Simulation summary

Q: What does an independent-particle absorption spectrum (r2SCAN+U, shifted to HSE06's gap) give for Pb<sub>2</sub>ZrVO<sub>6</sub> in I4mm (gap: HSE06, wavelength: 589, thickness: 500)?
A: The Abbe value is 25.5.

Q: What does r2SCAN meta-GGA give for Na<sub>7</sub>CuF<sub>9</sub> in P1?
A: The computed band-gap energy is 2.1 eV.

Q: What does r2SCAN+U give for HgFeO<sub>2</sub> in P2<sub>1</sub>/c?
A: The volume per atom is 16 Å³ per atom.

Task: estimate the r2SCAN meta-GGA result for KCuNpS3 in Cmcm.
Answer: volume per atom 24 Å³ per atom
Experimentally, it has a volume of 23.42 Å³/atom (296 K, diffraction).

Task: estimate the r2SCAN+rVV10 result for Ca2SBr2 in P-3m1.
Answer: volume per atom 28 Å³ per atom

Task: estimate the r2SCAN+rVV10 result for Ni<sub>2</sub>Se in R-3m.
Answer: net magnetization 0.0 μB per atom

Q: What does DFT (PBE) give for Li<sub>2</sub>CaSiO<sub>4</sub> (lithium calcium orthosilicate) in I-42m?
A: The density is 2.86 g/cm^3, the energy above the lowest-energy combination of other phases is -6 meV/atom and the cohesive energy is 5.45 eV per atom.

Q: What does r2SCAN meta-GGA give for ThMnNi<sub>4</sub> in P6<sub>3</sub>mc?
A: The formation energy is -0.3 eV per atom.